Calculated properties

Task: estimate the DFT-r2SCAN result for Be₄Ga₂Ge₃SiN₁₀(001) (space group #4).
Answer: surface energy 2.15 J/m2

Task: estimate the DFT-r2SCAN result for Sc₆Si (space group #164) (remark: the magnetic order is undecided).
Answer: net magnetic moment 0.14 μB/atom

Task: estimate the DFT-r2SCAN result for Al₂SiO₅ (space group #15).
Answer: shear modulus 156 GPa and Young's modulus 390 GPa
Experiment gives Al2SiO5 (sillimanite, Pnma) a shear modulus of 92.86 GPa (single crystal, isotropic average) and a Young's modulus of 236 GPa (single crystal, isotropic average).

Task: estimate the r²SCAN+U result for Ni₂Sc₂O₅ (space group #2).
Answer: largest atomic moment 1.68 μB, magnetisation 0.00 T and lead of parallel spins over the best other order -51 meV per magnetic atom

Task: estimate the r²SCAN+rVV10 result for NiAlAsSe (space group #129).
Answer: volume 17.9 Å³/atom

Q: What does r²SCAN+DMFT at 600 K with a fixed double counting give for Fe11CuAl22 (space group P4/mmm) (double counting: fixed, bands: r2scan, kelvin: 600)?
A: The magnetic ions' share of the states at the poorer edge of the gap by DMFT, taken as 0 if there is no gap or a wide band sets it is 0.00 %.

Task: estimate the r²SCAN+U result for Y₂Ni₂Te₃O₁₂ (space group #12).
Answer: density 5.33 g/cm³ and energy above competing phases 229 meV/atom

Task: estimate the DFT-r2SCAN result for Na₅LiB₆O₁₂ (space group #5).
Answer: density 2.50 g/cm³, energy above competing phases 23 meV/atom and cohesive energy 5.69 eV/atom

Q: What does DFT-r2SCAN give for the (01-12) surface of MnGaPo2 (space group P-3m1) (no spin) (remark: perhaps lowered by a distortion)?
A: The surface energy is 0.61 J/m2.

Q: What does DFT-r2SCAN give for Sc₂BiTe(101̄1) (space group #194)?
A: The work function is 4.04 eV.

Q: What does DFT-r2SCAN give for Sr₃NiZn₂Sb₄ (space group #2)?
A: The net magnetic moment is 0.00 μB/atom.

Q: What does DFT-r2SCAN give for CaScCF (space group #12)?
A: The net magnetic moment is 0.00 μB/atom.

Q: What does r²SCAN+rVV10 give for pyrite iron(II) disulfide (space group #205) (NM calculation)?
A: The density is 5.10 g/cm³ and the cohesive energy is 4.26 eV/atom.
In experiments on FeS2 (pyrite, Pa-3), the density is 5 g/cm³ (specific gravity) and the cohesive energy is 3.92 eV per atom.

Task: estimate the DFT-r2SCAN result for YCoHfN₃ (space group #62).
Answer: largest atomic moment 1.74 μB, magnetisation 0.00 T and lead of parallel spins over the best other order -154 meV per magnetic atom

Task: estimate the r²SCAN+U result for ferric oxychloride (FeOCl) (space group #59).
Answer: volume 17.1 Å³/atom
Measurements on it find a volume of 16.47 Å³/atom (diffraction).

Task: estimate the DFT-r2SCAN result for ScZr₂O₃ (space group #189).
Answer: density 5.98 g/cm³, energy above competing phases 164 meV/atom, cohesive energy 6.90 eV/atom and states at Fermi level 0.35 per eV per atom